Computed values

| compound | symmetry | system | method | average volume per atom [Å3/atom] | measured |
|---|---|---|---|---|---|
| NdNi₂Ga | Pnma, no. 62 | - | GGA-PBE | 17 | - |
| ordered Ga₀.₅Al₀.₅P | P-4m2, no. 115 | - | revPBE | 21 | - |
| ordered In₀.₅Al₁.₅O₃ | Cm, no. 8 | under biaxial strain of -1.6% in the (001) plane | GGA-PBEsol | 10 | - |
| Ti₂Nb₃N₅ | P-6m2, no. 187 | under biaxial strain of +1.6% in the (0001) plane | DFT-LDA | 10 | - |
| Pb₂SnTiO₆ | P4mm, no. 99 | starting from the monoclinic Cm structure | DFT-LDA | 13 | - |
| CoPtNi2Si4 | Pm | -1% biaxial strain in the (010) plane | GGA-PBE | 13 | - |
| CuNbO₃ | R-3c, no. 167 | - | GGA-PBE | 11 | CuNbO3 (C2/m): volume = 13.54 Å³/atom (diffraction) |
| InAlO₃ | R32, no. 155 | - | MACE-MPA-0 (machine-learned potential) | 11 | - |
| Ba₃Zr₂S₇ | I4/mmm, no. 139 | under biaxial strain of -1.6% in the (001) plane | r2SCAN+D3(BJ)-ATM | 26 | unstrained Ba3Zr2S7 (I4/mmm): volume = 26.55 Å³/atom (295 K, diffraction) |
| strontium digallide | P6/mmm, no. 191 | - | MACE-MPA-0 (machine-learned potential) | 26 | - |
| KCu₄Se₃ | P4/mmm, no. 123 | - | GGA-PBE | 20 | - |
| WTiMo₂Te₈ | Pmm2, no. 25 | - | rev-vdW-DF2 | 26 | - |